InAlAsSb [Pmm2], -1.5% biaxial strain in the (100) plane by HSE06@PBE => calculated smallest direct gap 0.809 eV
nickel monosilicide [F-43m, no. 216] by DFT-PBE => D_calc 4.223 g cm⁻³, mean NN distance 2.230 Å, unit-cell edge length a 5.149 Å, minimum pair distance r_min around Ni sites 2.230 Å; vs expt.: NiSi (Pnma): density 5.93 g/cm³
antiperovskite SnSc3C, with the lattice vectors of Sc3AlC by DFT-PBEsol => incompressibility 113 GPa
ScGdTe2 [R-3m, no. 166] by DFT-PBEsol => volume 26.7 A^3/atom
ZrSiS4 [Cmmm, no. 65] by PW91 => volume 20.3 A^3/atom
rutile HfO2 [P42/mnm], -3% uniaxial strain along [100] by DFT-PBEsol => volume 12.2 A^3/atom; vs expt.: unstrained HfO2 (P21/c): volume 11.53 Å³/atom (diffraction)
3C-aluminum nitride by rev-vdW-DF2 => volume 10.6 A^3/atom; vs expt.: AlN (P63mc): volume 10.43 Å³/atom (diffraction)
ZrS2, sheet by DFT-PBE => ionisation energy 6.45 eV
B2 MnPt [Pm-3m, no. 221] by DFT-PBE (remark: not the ground state; doubtful) => DOS within ~0.2 eV of E_F 0.674 states/eV per atom, mean Fermi velocity ⟨v_F⟩ 4.599 10⁵ m/s, degree of spin polarisation around E_F -49.76 %
GaCu2InO4 [P-3m1, no. 164] by mBJ (remark: doubtful) => hole effective mass m_h* harmonically averaged over directions 3.785 mₑ
zinc-blende gallium arsenide [F-43m, no. 216], P = 4 GPa by PBE+D3(BJ) => volume 22.0 A^3/atom; vs expt.: GaAs (F-43m) at ambient pressure: volume 22.59 Å³/atom (diffraction)
CaCu5-type Co5La [P6/mmm, no. 191], P = 6 GPa by MACE-MPA-0 (machine-learned potential) => volume 14.0 A^3/atom; vs expt.: Co5La (P6/mmm) at ambient pressure: volume 14.96 Å³/atom (diffraction)
K5Cl4I [P4/mmm] by PET-OMAD-S (machine-learned potential) => volume 32.4 A^3/atom
CdHgSe2 [P3m1, no. 156] by DFT (r2SCAN) => incompressibility 51 GPa
Sr3SeTe2 [P-6m2, no. 187] by TASK => m_e* 0.51 mₑ
Ni3Ru7 [Amm2, no. 38], biaxial ε_∥ = -1.6%, (100) plane by DFT-PBE => volume 12.7 A^3/atom